Simulation summary

CuGeIrS4 [Imma]; r2SCAN meta-GGA; field gradient Vzz (Ir): -8.37 ×10²¹ V/m²; field gradient's asymmetry (Ir): 0.84; quadrupole coupling size (Ir): 165 MHz; highest NQR line (Ir): 91.6 MHz
Rh14IrCu [Amm2], 193Ir Mössbauer spectrum; r2SCAN meta-GGA; quadrupole splitting (Ir): -0.28 mm/s; field gradient Vzz (Ir): -1.77 ×10²¹ V/m²; field gradient's asymmetry (Ir): 0.37
α-titanium aluminium carbide 312; r2SCAN with spin–orbit coupling (remark: The undoped crystal's own electrons and holes change the coefficient by 10 μV/K or more up to 10²¹ per cm³ at 300 K, up to 10²¹ at 600 K and up to 10²¹ at 900 K, and the second set's often at heavier doping and lower temperature too. Those values hang on the overlap, and on giving electrons and holes the same relaxation time. r2SCAN can close a real gap. HSE06 gives these bands no gap); undoped Seebeck coefficient (c, 300 K): -8 μV/K; undoped Seebeck coefficient (c, 600 K): -12 μV/K; undoped Seebeck coefficient (c, 900 K): -17 μV/K
Nb14FeIr [P4/mmm]; r2SCAN meta-GGA; field gradient Vzz (Ir): 2.47 ×10²¹ V/m²; field gradient's asymmetry (Ir): 0.00; quadrupole coupling size (Ir): 48.8 MHz; highest NQR line (Ir): 24.4 MHz
Sr7Ca2 [P-31m]; r2SCAN meta-GGA; magnetisation: 0.002 T; spin polarisation at Fermi level: -15 %
La2AgGa7 [P4mm]; r2SCAN meta-GGA; universal anisotropy index: 0.55
Na2CrZrSe4 [P2/m]; r2SCAN with spin–orbit coupling; magnetic anisotropy constant: 0.041 MJ/m³; magnetic anisotropy energy: 0.046 meV per magnetic atom; magnetic anisotropy field: 0.41 T; magnetic hardness parameter: 0.89; bound on the energy product: 13 kJ/m³
honeycomb lithium iridate; rVV10; spin moment of Ir: 0.00 μB; vs lab value: ordered moment = 0.4 μB (for Ir, 5.9 K, neutron powder diffraction)